Computed values

* Zr4CuGaC2 [P-6m2]: SevenNet-0 (machine-learned potential) c44 45.58 GPa, νH 0.342, isotropic aggregate VP 5.354 km/s, polycrystalline shear wave velocity 2.622 km/s, θD from elastic constants 341.9 K
* Os [P63/mmc, #194]: PET-OMAD-S (machine-learned potential) c44 212.4 GPa, largest normal-mode wavenumber at the simulation cell's Brillouin-zone center 224.9 cm^-1, νH 0.243, isotropic aggregate VP 5.552 km/s, polycrystalline shear wave velocity 3.235 km/s, θD from elastic constants 444.6 K; vs experimental value: C44 = 259.2 GPa (single crystal, 300 K), Poisson's ratio = 0.25 (hcp), longitudinal speed of sound = 5750 m/s (polycrystal, 293 K), transverse speed of sound = 3340 m/s (hcp), Debye temperature = 500 K (0 K)
* InAl2NAs2 [I-4m2]: GGA-PBEsol c44 38.60 GPa, νH 0.319, empirical-model Hv 5.290 GPa, isotropic aggregate VP 5.215 km/s, polycrystalline shear wave velocity 2.687 km/s, θD from elastic constants 335.9 K
* GaAsSiS [P3m1, #156]: SevenNet-l3i5+D3(BJ) (machine-learned potential) c44 11.88 GPa, νH 0.297
* CaInVF6 [P312, #149]: GGA-PBEsol c44 9.54 GPa, maximum atom-resolved spin moment 1.606 Bohr magnetons, νH 0.360, isotropic aggregate VP 3.673 km/s, polycrystalline shear wave velocity 1.715 km/s, θD from elastic constants 221.7 K
* Ta2VSi2 [P4/mbm, #127]: PET-OMAD-S (machine-learned potential) c44 135.8 GPa, νH 0.273, isotropic aggregate VP 5.677 km/s, polycrystalline shear wave velocity 3.172 km/s, θD from elastic constants 429.7 K
* MgPd2Ag3 [P6/mmm, #191]: PET-OMat-S (machine-learned potential) c44 33.73 GPa, νH 0.320, isotropic aggregate VP 4.132 km/s, polycrystalline shear wave velocity 2.128 km/s, θD from elastic constants 265.3 K
* In4GeP2S [I-42m]: PET-MAD-S 1.6 (machine-learned potential) c44 31.76 GPa, νH 0.322, isotropic aggregate VP 4.258 km/s, polycrystalline shear wave velocity 2.183 km/s, θD from elastic constants 243.7 K
* ordered In0.5Ga0.25Al0.25Sb [P-4m2, #115]: PET-OMat-S+D3(BJ) (machine-learned potential) c44 29.01 GPa, νH 0.296, empirical-model Hv 3.205 GPa, isotropic aggregate VP 3.721 km/s, polycrystalline shear wave velocity 2.002 km/s, θD from elastic constants 209.9 K
* MoSiSb [I4mm, #107]: PET-OMAD-S (machine-learned potential) c44 75.18 GPa, νH 0.264, isotropic aggregate VP 5.590 km/s, polycrystalline shear wave velocity 3.165 km/s, θD from elastic constants 411.7 K
* ScZr2MgN [P4/mmm, #123]: PET-OMat-S (machine-learned potential) c44 77.06 GPa, νH 0.228, isotropic aggregate VP 6.629 km/s, polycrystalline shear wave velocity 3.934 km/s, θD from elastic constants 491.1 K
* PdGa2 [Fm-3m, #225]: DFT-LDA c44 25.64 GPa, νH 0.422, isotropic aggregate VP 4.208 km/s, polycrystalline shear wave velocity 1.542 km/s, θD from elastic constants 204.3 K
* CoMn8 [I4/mmm, #139]: PET-OMat-S (machine-learned potential) (remark: not the ground state) c44 138.0 GPa, νH 0.175, isotropic aggregate VP 5.007 km/s, polycrystalline shear wave velocity 3.142 km/s, θD from elastic constants 461.3 K
* SrCdAg5 [I-4m2]: GGA-PBEsol c44 18.87 GPa, νH 0.362, isotropic aggregate VP 3.546 km/s, polycrystalline shear wave velocity 1.649 km/s, θD from elastic constants 203.3 K
* HfWS2Te2 [P-6m2, #187]: rVV10 c44 9.54 GPa, νH 0.276
* ordered Mg0.75Cd0.25S0.25Te0.75 [R3m, #160]: PET-OMat-S (machine-learned potential) c44 10.97 GPa, νH 0.343, isotropic aggregate VP 3.711 km/s, polycrystalline shear wave velocity 1.815 km/s, θD from elastic constants 191.5 K